We ran a hybrid's calculation of manganese's light (HSE06 ΔSCF on r2SCAN+U's structure, scaled to measurement) on double perovskite La2MgSnO6 and found that its Mn²⁺ photoluminescence (PL) energy is 1.68 eV.

We ran r2SCAN on tetragonal Cd3SiAs2S2 (space group P-4m2, #115) and found that its E_f is -0.4 eV atom⁻¹.